Simulation summary

## Sn2Ge5Si [P3m1]
DFT (PBE) results
remark: doubtful: it includes the strain energy of another functional's geometry
formation energy per atom: 0.09 eV per atom

## NbFe₆Ge₆ [P6/mmm], strained +1.5% in shear between [11̄00] and [0001]
DFT (PBE) results
DOS near EF (about ±0.4 eV): 0.866 states/eV per atom
spin polarisation near the Fermi level: -23.74 %
largest local spin magnetic moment μ_spin: 1.988 Bohr magnetons
E_strain: 0.684 meV per atom
shear stress σs: 1.073 GPa
experiment: unstrained NbFe6Ge6 (P6/mmm): ordered moment 2.05 μB (for Fe, 2 K, powder neutron diffraction)

## RbHgSe [Cmcm]
WC results
computed VBM–CBM gap: 0.00 eV

## Ta₂NbSe₂Te₄ [Cm], uniaxial strain ∥ [001]: +1.5%
optB88-vdW results
DOS near EF (about ±0.2 eV): 0.427 states/eV per atom
E_strain: 0.524 meV per atom
uniaxial stress (+ tensile, − compressive): 0.401 GPa

## 2H-tin disulfide [P3̄m1]
optB88-vdW results
isotropic shear modulus μ (Hill approximation): 22.27 GPa
Young's modulus (Voigt–Reuss–Hill average): 55.68 GPa
stiffness matrix element C11: 117.3 GPa
stiffness matrix element C12: 31.68 GPa
stiffness matrix element C13: 17.62 GPa

## ScInO₃ [P6₃/mmc], with the lattice vectors of ScGaO₃
r2SCAN meta-GGA results
mean nearest-neighbour distance: 2.000 Å
In-site bond length averaged over the 5 nearest neighbours: 1.960 Å

## KLaZr₂O₆ [I4̄2m]
r2SCAN meta-GGA results
average volume per atom: 13.9 A^3/atom

## silver indium telluride [P4̄m2], at p = 1.5 GPa
DFT (PBE) results
average volume per atom: 33.5 A^3/atom
experiment: AgInTe2 (I-42d) at ambient pressure: volume 33.02 Å³/atom (diffraction)

## hafnium disulfide [Fm3̄m]
PET-OMat-S (machine-learned potential) results
average volume per atom: 20.2 A^3/atom

## Ti₂NbVN₄ [C2/m], -0.8% isotropic strain within the (100) plane
DFT (PBE) results
DOS near EF (about ±0.2 eV): 0.470 states/eV per atom

## AgCo [Pmmn], with the lattice vectors of AgAl
DFT (PBEsol) results
net magnetization: 0.88 μB per atom

## In₂GaN₃ [Pm]
PET-OMat-S (machine-learned potential) results
formation energy per atom: -0.10 eV per atom